Sn2TaNbO7 in Cm | r²SCAN | volume 14.1 Å^3/atom
SnCd2GeP4 in I-4, +2.4% biaxial strain in the (100) plane | MACE-MPA-0+D3(BJ) (machine-learned potential) (remark: without LO-TO splitting) | maximum zone-center phonon frequency (no LO-TO splitting) 331 cm⁻¹
Al4MgCa in F-43m | PBEsol | density of states N(E) averaged over approximately E_F ± 0.2 eV 0.442 states/eV per atom | Voigt–Reuss–Hill shear modulus 26.43 GPa | Young's modulus (Voigt–Reuss–Hill average) 69.30 GPa | C11 102.5 GPa | C12 40.27 GPa | C44 23.69 GPa
Fe2NaIO6 in R3 | r²SCAN+rVV10 (remark: doubtful) | effective mass of electrons 5.12 m0
YAgOS in R-3m | LDA | effective mass of electrons 0.41 m0
Au5Ti in Cmmm | r²SCAN | density of states N(E) averaged over approximately E_F ± 0.2 eV 0.555 states/eV per atom | electron spin polarization in an energy window around E_F 27.00 % | largest atomic spin magnetic moment 0.824 Bohr magnetons
RuSrCs2O6 in Fm-3m | LDA | calculated bandgap 0.40 eV
MgH4O2Cl2 in C2/m | r²SCAN | volume 12.6 Å^3/atom [lab value: volume 12.65 Å³/atom (298 K, diffraction)]
Ba2CuO2F in R-3m | PBEsol | C33 50.44 GPa | C44 13.29 GPa | Voigt-Reuss-Hill Poisson ratio ν_VRH 0.377 | longitudinal sound velocity v_l (polycrystalline) 3.641 km s⁻¹ | v_t (polycrystal) 1.620 km s⁻¹ | Debye temperature (elastic) 197.1 K
Fe in Fm-3m, at 7.5 GPa | vdW-DF2 (remark: doubtful) | density of states N(E) averaged over approximately E_F ± 0.2 eV 1.841 states/eV per atom | average v_F 3.474 10⁵ m/s
I in P2/c, -1% biaxial strain in the (001) plane | rVV10 | unit cell dimension a 4.397 Å | lattice parameter b 4.668 Å | lattice parameter c 9.010 Å | crystal density 5.021 g/cm³ | ⟨d_NN⟩ 3.005 Å | minimum distance from I to its nearest neighbors 3.005 Å [lab value: unstrained I (orthorhombic, Cmce): density 4.94 g/cm³ (293 K)]
half-Heusler BiCoHf in F-43m | LDA | calculated bandgap 1.04 eV
Ga3La in Pmmn | SOGGA | density of states N(E) averaged over approximately E_F ± 0.2 eV 0.271 states/eV per atom
Au2WTi5 in P-4m2 | mBEEF | volume 16.0 Å^3/atom
ZnHg2PbS4 in R3m | PBEsol+D3(BJ) | volume 25.2 Å^3/atom
SnBr2 in C2/m, -0.75% uniaxial strain along [100] | r²SCAN+rVV10 | unit cell dimension a 13.05 Å | lattice parameter b 4.266 Å | lattice parameter c 10.07 Å | crystal density 4.950 g/cm³ | ⟨d_NN⟩ 2.887 Å | minimum distance from Sn to its nearest neighbors 2.801 Å [lab value: unstrained SnBr2 (Pnma): density 4.923 g/cm³]